Computed values

crystal	space group	system	theory	remark	result	experiment
Al₂Cu	Pmmm	-	AM05	-	DOS within ~0.2 eV of EF 0.301 states/eV per atom	-
VTaNbC₃	P3m1	Vac_V× center, 24 atoms per supercell	DFT-r2SCAN	-	DOS within ~0.4 eV of EF 0.314 states/eV per atom	-
(100) ScNbSi₂ surface	Pmn2₁	7.4 Å thick film	DFT-PBE	-	mean nearest-neighbour distance 2.520 Å; geometric slab thickness excluding atomic radii 5.813 Å; minimum nearest-neighbour distance 2.393 Å	-
Ge₅SiN₈	R3̄m	-	PBE0	-	calculated widest band gap in the vicinity of the Fermi level 4.215 eV; calculated HOMO-LUMO energy gap ΔEHL 4.215 eV	-
perovskite BaZrS3	Pnma	(001) surface, 6.9 Å film	DFT-PBE	-	calculated minimum direct energy gap 1.610 eV	bulk BaZrS3 (Pnma): band gap = 1.92 eV (single crystal, 295 K, band-to-band photoluminescence)
WTiSiGe	Pmm2	-	r2SCAN+rVV10	-	DOS within ~0.4 eV of EF 0.409 states/eV per atom	-
YPtGa₃	I4̄m2	Pt_Ga× center (5-fold site), 25-atom cell, chemical potentials of the pure elements	DFT-PBEsol	-	E_f -0.26 eV	-
(111) pyrite-type MgTe₂ surface	Pa3̄	12.3 Å thick film	DFT-PBE	-	calculated minimum direct energy gap 0.744 eV	-
(0001) α-Ga₂O₃ surface	-	6.7 Å thick film	DFT-PBEsol	-	EA 4.09 eV	Ga2O3 (β): electron affinity = 4 eV (bulk)
WMo₃N₄	Fmm2	O_N center (next to 5 Mo and 1 W), 1 out of 12	DFT-PBE	-	DOS within ~0.4 eV of EF 0.534 states/eV per atom	-
TaNbAsP	Imm2	As_Ta× center, 36 atoms per supercell	DFT-PBEsol	-	mean outward displacement of first-shell atoms from the defect site 0.035 Å; maximum displacement of a host atom from its unrelaxed position 0.101 Å	-
(100) MoSiO₄ surface	Cmmm	6.3 Å thick film	DFT-PBEsol	doubtful	DOS within ~0.2 eV of EF 0.170 states/eV per atom	-
AlInGa₂O₆	Cm	-	MACE-MPA-0 (machine-learned potential)	-	average volume per atom 11.5 A^3/atom	-
(010) ScGaN₂ surface	Pmmn	4.5 Å thick film	DFT (LDA)	-	valence band maximum below the vacuum level 4.51 eV	-
(112̄0) Y₂Ni₂SiTe surface	R3m	8.6 Å thick film	DFT (LDA)	-	mean nearest-neighbour distance 2.459 Å; geometric slab thickness excluding atomic radii 6.765 Å; minimum nearest-neighbour distance 2.329 Å	-
Cs₂ClI	R3̄m	I_Cl× center, 28-atom cell, chemical potentials of the pure elements	DFT-PBE	doubtful: it includes the strain energy of another functional's geometry	E_f 1.19 eV	-